First-principles data

AsP4TaO10 [Pc] | MACE-MPA-0 (machine-learned potential) (remark: without LO-TO splitting) | highest-frequency Γ mode without LO–TO splitting: 974 cm^-1
LiSbTe<sub>2</sub> [P-3m1], [0001] axis strained uniaxially by -1% | vdW-DF-cx | calculated minimum direct energy gap: 0.740 eV
copper indium gallium oxide (Cu<sub>2</sub>InGaO<sub>4</sub>) [P-3m1], under an applied pressure of 9 GPa | PW91 (remark: doubtful) | m<sub>h</sub>* (harmonic average over directions): 2.961 m_e
Ga<sub>5</sub>Al<sub>3</sub>P<sub>4</sub>As<sub>4</sub> [Cm] | DFT-PBEsol | m<sub>h</sub>* (harmonic average over directions): 0.187 m_e | polycrystalline shear modulus in the Voigt-Reuss-Hill approximation: 45.53 GPa | Young's modulus E in the Hill approximation: 114.3 GPa | Poisson's ratio ν<sub>H</sub> in the Hill approximation: 0.255 | estimated Vickers hardness (empirical correlation): 6.874 GPa
MoSTe [P3m1], under biaxial strain of +1.5% in the (0001) plane | DFT (LDA) | electronic density of states near the Fermi level (within about 0.4 eV): 0.123 states/eV per atom
YNbN2S [P-6m2] | DFT-PBEsol | lowest q = 0 optical phonon frequency ν<sub>opt</sub> (minus sign if imaginary): 73.57 cm^-1
sodium molybdenum oxide (Na<sub>2</sub>MoO<sub>4</sub>) [Cmcm] | B3LYP | calculated band gap E<sub>g</sub>: 6.16 eV [observed: Na2MoO4 (Fd-3m): optical gap 4.57 eV (absorption edge from [F(R)hv]^2 plot, UV-Vis diffuse reflectance)]
B<sub>6</sub>N<sub>5</sub>P [P-6m2], under an applied pressure of 2 GPa | DFT-r2SCAN (remark: doubtful: the gap is so narrow that the bands may be crossed or inverted) | calculated minimum direct energy gap: 0.071 eV
SnPb2C3 [Imm2] | PET-MAD-S 1.6 (machine-learned potential) | volume per atom: 17.8 Å^3/atom
PaIr3 [Pm-3m], +1.2% biaxial strain in the (001) plane | PET-MAD-S 1.6 (machine-learned potential) | lowest q = 0 optical phonon frequency ν<sub>opt</sub> (minus sign if imaginary): 106.2 cm^-1
indium gallium oxide (InGaO<sub>3</sub>) [I4/mcm], under an applied pressure of 9 GPa | LAK | calculated band gap E<sub>g</sub>: 1.17 eV [observed: InGaO3 (β-Ga2O3 type, C2/m) at ambient pressure: band gap 3.3 eV (approximate)]
Pd<sub>2</sub>Ni<sub>2</sub>SiGe<sub>3</sub> [Pm], under biaxial strain of +2% in the (001) plane | MACE-MPA-0 (machine-learned potential) | volume per atom: 14.9 Å^3/atom
3R-CuInO<sub>2</sub> | PET-MAD-S 1.6 (machine-learned potential) | volume per atom: 13.7 Å^3/atom [observed: volume 13.60 Å³/atom (diffraction)]
intermetallic Pt<sub>3</sub>In<sub>3</sub>Sn<sub>2</sub> [Pmm2] | DFT-PBE | electronic density of states near the Fermi level (within about 0.2 eV): 0.394 states/eV per atom
Pb<sub>5</sub>STe<sub>4</sub> [I4/mmm], under an applied pressure of 1.5 GPa | DFT-PBE | m<sub>e</sub>*: 0.18 m_e
InGe [Pm-3m] | DFT-PBEsol | electronic density of states near the Fermi level (within about 0.2 eV): 0.490 states/eV per atom | average v<sub>F</sub>: 12.43 10⁵ m/s
Zn<sub>2</sub>SnGeN<sub>4</sub> [Pc] | DFT-PBEsol | volume per atom: 12.4 Å^3/atom
gamma-P<sub>3</sub>N<sub>5</sub>, under biaxial strain of -1.2% in the (001) plane | PBE+D3(BJ) | m<sub>h</sub>* (harmonic average over directions): 0.972 m_e
NiCu2Al3 [P4/mmm] | EAM (force field) (remark: doubtful: it relaxed to a cell whose proportions differ from the given one's by over 8%) | elastic stiffness coefficient c<sub>11</sub>: 37.46 GPa | elastic stiffness coefficient c<sub>12</sub>: 79.12 GPa | elastic stiffness coefficient c<sub>13</sub>: 81.07 GPa | elastic stiffness coefficient c<sub>33</sub>: 154.9 GPa | elastic stiffness coefficient c<sub>44</sub>: 41.12 GPa
hexagonal La<sub>2</sub>O<sub>3</sub> [P-3m1], +6.75% shear deformation between [1-100] and [11-20] | GW (G0W0@PBE) | calculated band gap E<sub>g</sub>: 5.30 eV [observed: unstrained La2O3 (P-3m1): band gap 6.0 eV (indirect, approximate)]
potassium tantalum niobium oxide (K<sub>2</sub>TaNbO<sub>6</sub>) [R3m], under an applied pressure of 6 GPa | SevenNet-l3i5 (machine-learned potential) | volume per atom: 12.8 Å^3/atom
MgZnSSe [P3m1] | GLLB-SC | calculated minimum direct energy gap: 3.391 eV
Fe2CoNiB4 [Pm], +2% biaxial strain in the (001) plane | vdW-DF | calculated band gap E<sub>g</sub>: 0.00 eV
ZrSSe [P3m1] | DFT (LDA) | volume per atom: 22.2 Å^3/atom
ZrTiSi2 [Pmc21], -1% uniaxial strain along [100] | DFT (LDA) | volume per atom: 15.7 Å^3/atom
PdCs2I6 [I4/mmm, No. 139] | WC | volume per atom: 39.1 Å^3/atom
SrMgSe2 [R-3m] | GLLB-SC | m<sub>h</sub>* (harmonic average over directions): 0.450 m_e
chromium nickel arsenide (CrNiAs) [P-62m], +2.25% shear deformation between [11-20] and [1-100] | DFT-r2SCAN | electronic density of states near the Fermi level (within about 0.2 eV): 0.257 states/eV per atom | electron spin polarization in an energy window around E<sub>F</sub>: 5.31 % | maximum local spin moment: 3.347 μB [observed: unstrained CrNiAs (P-62m): ordered moment 1.25 μB (powder, for Cr, neutron diffraction)]
CoNiSi2 [Pmm2], +4.5% shear strain between [001] and [010] | DFT-PBE | net magnetic moment μ: 0.08 μB/atom
SnPbSi6 [R3m] | MACE-MPA-0 (machine-learned potential) | formation energy per atom: 0.21 eV/atom
zinc-blende AlP [F-43m], on the lattice of GaP | DFT-PBEsol | calculated minimum direct energy gap: 3.276 eV [observed: unstrained AlP (zincblende, F-43m): smallest direct gap 3.62 eV (300 K, excitonic gap, photoluminescence)]
SnSSe, sheet | DFT-r2SCAN | lowest q = 0 optical phonon frequency ν<sub>opt</sub> (minus sign if imaginary): -106.2 cm^-1